CoPd3 (R-3m), at 15 GPa; r2SCAN; net magnetization 0.7 μB per atom; vs experimental value: CoPd3 (phase not stated) at ambient pressure: saturation moment per atom 0.85 μB (extrapolated to 0 K and infinite field, magnetic induction)
Al2Ti2W (C2/m), +1.2% biaxial strain in the (001) plane; EAM (force field) (remark: doubtful: it relaxed to a cell whose proportions differ from the given one's by over 8%); average volume per atom 18 Å3/atom
InPSc2 (R-3m); GAM; average volume per atom 22 Å3/atom
Ca2N3PSnZr (Pm); PBEsol; D(E) averaged from about 0.2 eV below to about 0.2 eV above E_F 0.049 states/eV per atom
AlC3Ti5V (R3m); PET-OMat-S (machine-learned potential); minimum optical phonon frequency ω_min at the Γ point (imaginary modes negative) 65.81 cm⁻¹
LaTa2Ge2 (I4/mmm), -0.75% biaxial strain in the (100) plane; r2SCAN; unit-cell edge length c 12.13 angstrom; ρ 10.43 g cm⁻³; mean nearest-neighbour distance 2.755 angstrom; shortest La nearest-neighbour distance 3.192 angstrom; first-shell La bond distance (max.) 3.192 angstrom; perpendicular strain ε_⊥ along the (100) normal 0.924 %
Au2CoSn (F-43m); optB88-vdW (remark: doubtful: it includes the strain energy of another functional's geometry); relative energy E_rel (reference: P4/mmm structure) -27.40 meV/atom
ordered Sn0.5Ge0.5 (P6_3mc); PET-OMAD-S (machine-learned potential); Hill shear modulus 24.19 GPa; isotropic Young's modulus in the Voigt–Reuss–Hill (VRH) scheme 62.19 GPa; relative energy E_rel (reference: P21 structure) -62.57 meV/atom; Poisson's ratio from the Hill-averaged bulk and shear moduli 0.285; theoretical Vickers hardness (H_v, empirical model) 3.652 GPa; longitudinal wave velocity of the polycrystalline aggregate 3.802 km s⁻¹
NbO12RuSr8 (R-3); PBEsol+DMFT; largest screened d-shell local moment in the paramagnetic phase 0.918 μB; maximum equal-time d-shell moment 1.383 μB
Cd5Se3Te4Zn2 (R3m), +3.38% shear strain between [1-100] and [11-20]; HSE06; computed min. direct gap 0.954 eV
AtBr2I (Cmc2_1); rVV10; computed E_gap 0.5 eV
Bi4O9Sc2 (C2/m); MACE-MPA-0 (machine-learned potential); minimum optical phonon frequency ω_min at the Γ point (imaginary modes negative) 35.64 cm⁻¹
Ag2Ba2HfSSe4 (Cm); optB88-vdW (remark: doubtful: the gap is so narrow that the bands may be crossed or inverted); computed min. direct gap 0.490 eV
La2ZnPtO6 (C2/m); MACE-MPA-0 (machine-learned potential); minimum optical phonon frequency ω_min at the Γ point (imaginary modes negative) 84.93 cm⁻¹
AsKS3 (Immm); rSCAN; computed min. direct gap 1.489 eV
ordered Si0.3Ge0.7 (I-4m2), +0.8% uniaxial strain along [100]; Tersoff (force field); elastic strain energy 0.621 meV/atom; uniaxial stress (tension positive) 1.136 GPa
CdClSbSe2 (C2/m), on the lattice of CdSbS2Cl; r2SCAN; Hill shear modulus 21.56 GPa; isotropic Young's modulus in the Voigt–Reuss–Hill (VRH) scheme 57.00 GPa; Poisson's ratio from the Hill-averaged bulk and shear moduli 0.322; longitudinal wave velocity of the polycrystalline aggregate 3.747 km s⁻¹; transverse wave speed c_T in a polycrystalline solid 1.921 km s⁻¹
BeCd3Mg2Te6 (P3m1), -1.5% biaxial strain in the (0001) plane; PBEsol; orientationally averaged effective hole mass (harmonic average) 0.272 m_e; elastic strain energy 3.306 meV/atom; average of the two in-plane principal stresses (tension taken as positive) -1.055 GPa
Cu3AuS2 (R32); PBEsol; static k value 16
Br4Cl2IrK2 (I4/mmm); PBEsol; heat of formation -1.1 eV/atom
CuGaSTe (Cc), +1% biaxial strain in the (001) plane; HSE06; first-shell Cu bond distance (max.) 2.626 angstrom; perpendicular strain ε_⊥ along the (001) normal -1.101 %
Nb2Ti3V4 (P-3m1); r2SCAN; average volume per atom 16 Å3/atom
SrPtGe2 (R-3m); MACE-MPA-0 (machine-learned potential); minimum optical phonon frequency ω_min at the Γ point (imaginary modes negative) 77.18 cm⁻¹
C16H8F6O6S2 (P-1); HSE06+D3; a-axis lattice constant 5.833 angstrom; unit-cell parameter b 8.601 angstrom; unit-cell edge length c 9.639 angstrom; ρ 1.832 g cm⁻³; mean nearest-neighbour distance 1.250 angstrom; shortest H nearest-neighbour distance 1.081 angstrom; vs experimental value: a = 5.801, b = 8.592, c = 9.705 Å (single crystal, 100 K, single-crystal X-ray diffraction, on the paper's own axes)
Mo4Nb3Ta3W4 (Amm2), Amm2 order with 67% unlike pairs; SOGGA; D(E) averaged from about 0.4 eV below to about 0.4 eV above E_F 0.637 states/eV per atom
AsP2SbSn2Zn2 (P1); r2SCAN; a-axis lattice constant 5.874 angstrom; unit-cell parameter b 5.874 angstrom; unit-cell edge length c 7.179 angstrom; ρ 5.146 g cm⁻³; mean nearest-neighbour distance 2.460 angstrom
MgCd3Zn2S6 (P3m1); rMGGAC; computed E_gap 2.5 eV
Cs2F5Pt (P4/mmm); PBEsol; refractive index at 193 nm 2.520; absorption index k at 193 nm 0.460
CoNiP4V2 (P-3m1); SevenNet-l3i5 (machine-learned potential); average volume per atom 13 Å3/atom
CdLa3O (Pm-3m); MACE-MPA-0 (machine-learned potential) (remark: without LO-TO splitting); top zone-centre optical mode 214 cm⁻¹
As6BiRb3Se12 (P-3), on the lattice of K3BiAs6Se12; MS1; m_e* 0.39 m_e
Hf2S5Se3Zr2 (Pm); PET-OMAD-S+D3(BJ) (machine-learned potential); average volume per atom 21 Å3/atom